First-principles data

Within r2SCAN, C13H11Br2N2Sb (Cm) is found to have a unit-cell parameter a of 8.006 Å, a b of 16.56 Å, a c-axis lattice parameter of 5.757 Å, a crystallographic density D_x of 2.093 g/cm3, an average distance from each atom to its closest neighbor of 1.292 Å and a cell angle beta (conventional cell) of 97.53 °. As measured, it has a = 7.781, b = 16.546, c = 5.573 Å (single crystal, 120 K, single-crystal X-ray diffraction, on the paper's own axes).
TiWO4 (C2/m) was studied in PBEsol, where its volume per atom equals 12.1 Å³ per atom.
Within vdW-DF3-opt1, GaRu5Hf4 (P4/mmm) is found to have a N(E) within ~0.2 eV of E_F of 0.232 states/eV per atom.
ordered Cs2AuAs0.5P0.5 (Amm2) (-0.8% uniaxial strain along [100]) was studied in HSE06, where its theoretical energy band gap equals 1.44 eV.